| Formula | Space group | System | Functional | Theoretical band gap [eV] | lab value |
|---|---|---|---|---|---|
| anatase TiO2 | I41/amd | -2.25% uniaxial strain along [001], other dimensions held | PBEsol | 2.00 | unstrained TiO2 (anatase, I41/amd): band gap = 3.26 eV (powder, 300 K, UV-VIS-NIR reflection spectroscopy) |